Simulation summary

* α-SnS [Pnma], at 1.5 GPa: r2SCAN+rVV10 computed band gap 0.78 eV [measured: SnS (orthorhombic (GeS-type, Pnma)) at ambient pressure: band gap 1.09 eV (single crystal, 300 K, optical absorption)]
* triclinic Ba2Sr4Ni2SO7 [#2]: GAM (remark: doubtful: it includes the strain energy of another functional's geometry) formation energy -1.71 eV/atom
* Sn3SeS5 [R3], -1.5% uniaxial strain along [11-20]: HSE06+D3(BJ) (remark: without LO-TO splitting) highest zone-center phonon 351 cm-1
* orthorhombic Ag4Zn2Ga [#65]: r2SCAN+SOC (remark: doubtful: it includes the strain energy of another functional's geometry) formation energy 0.03 eV/atom
* TaRuCoZn [F-43m]: RPA@r2SCAN formation energy -0.29 eV/atom
* GeGaSbSe [P3m1]: HSE06+D3(BJ) computed band gap 0.46 eV
* WTlOBr4 [C2/m], +1.6% biaxial strain in the (100) plane: rVV10 (remark: without LO-TO splitting) highest zone-center phonon 386 cm-1
* trigonal SrPbCu2P2 [#164]: MN12-SX computed band gap 0.00 eV
* tetragonal SrTiPt2Al [#119]: PET-MAD-S 1.6 (machine-learned potential) volume 20.3 Å³/atom
* triclinic CuGeF6 [#2], -0.5% biaxial strain parallel to (001): WC magnetic moment 0.12 μB/atom
* monoclinic BaAg2SiS2Te2 [#5]: HSE computed band gap 1.72 eV
* monoclinic Fe2Ta2Te5Se [#6]: r2SCAN+D3(BJ) mean distance from Te to its 3 nearest neighbours 2.746 Å, mean distance from Se to its 3 nearest neighbours 2.445 Å
* tetragonal Y4AsS3 [#139], with the lattice vectors of Y4SbS3: HSE computed band gap 0.00 eV
* Zr3Rh2Cu [P4/mmm]: vdW-DF-cx density of states within about 0.4 eV of the Fermi level 0.877 states/eV per atom
* tetragonal BSi2P [#122], uniaxial [100] strain of -1.2%: r2SCAN50 computed smallest direct gap 2.898 eV
* Ta4Nb3 [I4/mmm]: r²SCAN lowest optical phonon at the zone centre (negative if imaginary) 43.91 cm⁻¹
* 1T-SnSe2, -1.5% biaxial strain parallel to (0001): rev-vdW-DF2 volume 25.9 Å³/atom [measured: unstrained SnSe2 (P-3m1): volume 25.74 Å³/atom (diffraction)]
* Cd6STe5 [C2/m]: r²SCAN density of states within about 0.4 eV of the Fermi level 0.322 states/eV per atom
* half-Heusler CuMgBi [F-43m], at 3 GPa: GGA-PBEsol lowest optical phonon at the zone centre (negative if imaginary) 155.7 cm⁻¹
* WGe2 [I4/mmm], -1% biaxial strain in the (001) plane: HSE computed band gap 0.00 eV
* hexagonal MoB4 [#194]: r²SCAN elastic constant C33 938.2 GPa, elastic constant C44 193.4 GPa, Poisson's ratio (Hill average) 0.190, longitudinal speed of sound in a polycrystal 10.25 km/s, transverse speed of sound in a polycrystal 6.341 km/s, elastic Debye temperature 1031 K
* tetragonal Ag2ZnSnS4 [#121], -0.5% biaxial strain parallel to (110): GGA-PBEsol (remark: doubtful: the gap is so narrow that the bands may be crossed or inverted) computed smallest direct gap 0.116 eV
* rhombohedral Zr3BN [#148]: r²SCAN resistivity from phonons at 300 K (in the basal plane) 103.5 μΩ cm, resistivity from phonons at 300 K (along c) 116.5 μΩ cm, electron-phonon coupling constant λ 0.783, electrons' mean free path at 300 K 1.906 nm
* cubic Ru4Cu3NiP4 [#215]: r²SCAN (remark: doubtful) density of states within about 0.4 eV of the Fermi level 0.393 states/eV per atom
* trigonal ZrCr2SiC4 [#156]: GGA-PBEsol (remark: doubtful: the average over energy may be far from the value at the Fermi level itself, and can even change the other way) density of states within about 0.2 eV of the Fermi level 0.501 states/eV per atom
* SrWO4 [Cmc21]: PBE0 computed smallest direct gap 4.512 eV
* monoclinic Zr2PtSe3STe2 [#8]: PET-OMat-S+D3(BJ) (machine-learned potential) volume 23.9 Å³/atom
* tetragonal LiBaN [#131]: r²SCAN volume 20.5 Å³/atom
* hexagonal CSi3 [#187]: GGA-PBEsol density of states within about 0.2 eV of the Fermi level 0.255 states/eV per atom
* NbPt2S3Se3 [P3m1]: vdW-DF3-opt2 density of states within about 0.2 eV of the Fermi level 0.302 states/eV per atom
* monoclinic Ti2IClBr4 [#6]: rev-vdW-DF2 computed band gap 0.17 eV
* trigonal RuNi2Al3 [#164]: SevenNet-l3i5 (machine-learned potential) elastic constant C44 41.81 GPa, Poisson's ratio (Hill average) 0.375, longitudinal speed of sound in a polycrystal 6.086 km/s, transverse speed of sound in a polycrystal 2.720 km/s, elastic Debye temperature 393.3 K